compound, space group, method, remark, calculated band gap [eV], experiment
CdCu2SiSe4, No. 121, an optimally tuned hybrid with spin-orbit coupling, -, 1.6, -
DyHCl2, No. 194, HSE06, 4f levels left out, 5.4, -
AgDySe2, No. 109, r²SCANh, 4f levels left out, 1.6, -
ZnFeC2O6, No. 148, r²SCAN+U, -, 3.3, -
AuNi4Nb, No. 216, r²SCAN, -, 0.0, -
Ga2Se5, No. 87, HSE06, -, 2.3, -
alpha-Ca3N2, -, HSE06, -, 2.1, "band gap = 1.55 eV (α, anti-bixbyite)"
HgGeS, No. 11, HSE06, -, 0.5, -
ZrCa2O4, No. 91, HSE06, -, 5.8, -
AlInMnS4, No. 160, r²SCAN+rVV10, -, 1.0, -
Zr4Sr3BaO12, No. 123, r²SCANh, -, 4.7, -
Al2MgS4, No. 62, DD-r²SCANH, -, 4.8, "optical gap = 4.33 eV (at 13 K, by optical absorption, on a single crystal)"